formula & symmetry & case & method & remark & result & lab value \\
\hline
PtSnS$_2$Se$_2$ & P2/m & nanosheet, 1L & optB86b-vdW & - & ionization potential (IP) 6.08 eV & - \\
LiGe$_2$N$_3$ & Cmc2$_1$ & (110) face, film thickness 9.6 Å & r2SCAN meta-GGA & - & surface energy σ 1.52 J m⁻² & - \\
PtSSe & P2$_1$/m & nanosheet, 1L & DFT-LDA & - & formation enthalpy -0.36 eV atom⁻¹ & - \\
InAl$_2$Y$_3$N$_6$ & P31m & neutral nitrogen vacancy defect ($\mathrm{Vac_{N}}$) (next to 1 In and 3 Y), 36-atom supercell, referenced to the pure elements & DFT (PBEsol) & - & E$_{form}$ 2.00 eV & - \\
SnSi2Ge3 & P3m1 & - & DFT (PBE) & - & DOS near E$_F$ (about ±0.4 eV) 0.092 states/eV per atom & - \\
ordered CoSi$_{0.5}$Ge$_{0.5}$ & P2$_1$ & - & r2SCAN meta-GGA & - & mixing energy relative to CoSi and CoGe in the P213 structure 27.30 meV atom⁻¹ & - \\
ordered CdS$_{0.75}$Te$_{0.25}$ & Pmm2 & - & PET-OMat-S (machine-learned potential) & - & cell volume per atom 28.4 Å³/atom & - \\
ordered As$_2$Se$_{1.5}$S$_{1.5}$ & - & nanosheet & DFT-LDA & - & calculated E$_{gap}$ 1.71 eV & - \\
CuAu$_3$ & - & thin (111)-oriented layer, ca. 9 Å thick & optB86b-vdW & doubtful & DOS near E$_F$ (about ±0.2 eV) 0.238 states/eV per atom & - \\
tetragonal scheelite VBiO$_4$ & - & (001) face, film thickness 5.8 Å & r2SCAN meta-GGA & - & mean NN distance 1.816 Å; separation of the film's two opposite outermost atomic planes 4.566 Å & - \\
Cu$_2$Ni & Fm-3m & (111) face, film thickness 19.0 Å & vdW-DF-cx & doubtful: it includes the strain energy of another functional's geometry & surface energy σ 1.33 J m⁻² & - \\
Zn$_2$CdO$_3$ & P3m1 & neutral oxygen vacancy defect ($\mathrm{Vac_{O}}$) (site 4 of 6), 36-atom supercell, referenced to the pure elements & DFT (PBE) & - & E$_{form}$ 3.18 eV & - \\
Hf$_2$InTlO$_6$ & Amm2 & - & DFT (PBEsol) & doubtful & formation enthalpy -2.37 eV atom⁻¹ & - \\
ordered Al$_{0.25}$Ga$_{0.75}$Sb & P-43m & tin replacing aluminum ($\mathrm{Sn_{Al}}$), 1 of 4 replaced & DFT (PBEsol) & - & calculated energy separation between the highest filled and lowest empty states 0.000 eV & - \\
CuAg & P4/nmm & (110) face, film thickness 4.0 Å & EAM (force field) & - & surface energy σ 1.23 J m⁻² & - \\
PdRuSi$_4$ & R-3m & - & DFT (PBEsol) & - & cell volume per atom 15.3 Å³/atom & - \\
VScGe$_4$ & F222 & (110) face, film thickness 8.8 Å & DFT-LDA & - & DOS near E$_F$ (about ±0.2 eV) 0.723 states/eV per atom & - \\
Ga2NAs & P3m1 & (11-20) surface, 7.2 Å film & r2SCAN meta-GGA & doubtful: it includes the strain energy of another functional's geometry & surface energy σ 0.15 J m⁻² & - \\
AlPO$_4$ & P2$_1$ & - & PBE0@PBE & - & calculated E$_{gap}$ 8.05 eV & AlPO4 (phase not stated): optical gap 8.1 eV \\
Ag & - & substitutional copper dopant ($\mathrm{Cu_{Ag}}$), 1 of 27 replaced & DFT (PBEsol) & - & unit-cell parameter a 4.038 Å; average of the 12 shortest interatomic distances from the doping site 2.824 Å; lattice volume change on a per-atom basis -1.061 % & - \\
CdI2-type FeI$_2$ & - & - & HSE06 hybrid DFT & - & maximum spin magnetic moment on a single atom 3.571 μ_B & ordered moment 3.7 μB (for Fe) \\
AlGaNAs & P3m1 & carbon replacing nitrogen ($\mathrm{C_{N}}$) (1-fold site), x_C = 12.5% & r2SCAN meta-GGA & - & DOS near E$_F$ (about ±0.4 eV) 0.091 states/eV per atom & - \\
ordered Ga$_{0.75}$Al$_{0.25}$N & Pm & - & DFT (PBE) & - & calculated E$_{gap}$ 2.44 eV & Ga0.75Al0.25N (alloy): optical gap 4.2 eV (film, nanostructure, 10 K, approximate absorption edge, waveguide layer in GaN quantum dot heterostructure, photoluminescence excitation) \\
ordered Sn$_{0.5}$Ge$_{0.5}$O$_2$ & Cmmm & neutral germanium vacancy defect ($\mathrm{Vac_{Ge}}$), 24-atom supercell, referenced to the pure elements & DFT (PBE) & doubtful: it includes the strain energy of another functional's geometry & E$_{form}$ 11.19 eV & - \\
InSb & Pmmn & (010) face, film thickness 9.1 Å & PET-MAD-S 1.6 (machine-learned potential) & doubtful & surface energy σ 0.37 J m⁻² & - \\
TiSnS4 & C2/m & sheet, 2 layers & PBE+D3(BJ) & - & mean NN distance 2.463 Å; vertical distance between the top and bottom atoms 8.624 Å; average interlayer distance d 5.687 Å & - \\
CdI2-type HfS$_2$ & - & nanosheet, 2 monolayers & DFT-LDA & - & calculated E$_{gap}$ 0.95 eV & bulk HfS2 (P-3m1): band gap 1.9 eV \\
HfO2 & Pbca & (001) surface, 15.1 Å film & DFT (PBEsol) & - & surface energy σ 1.84 J m⁻² & - \\
TaSi$_2$C$_3$ & P3m1 & (11-20) face, film thickness 6.3 Å & DFT (PBEsol) & - & electron affinity 4.20 eV & - \\
MoWC & Pna2$_1$ & (010) face, film thickness 12.2 Å & optB88-vdW & doubtful: it includes the strain energy of another functional's geometry & surface energy σ 3.23 J m⁻² & - \\
Pt$_2$SnS$_3$Se$_3$ & Cm & - & SCAN & - & harmonic average of the effective mass of holes over crystal directions 0.436 m_0 & - \\
LaTaO4 & Cmc21 & (010) surface, 14.7 Å film & DFT (PBEsol) & - & ionization potential (IP) 6.31 eV & - \\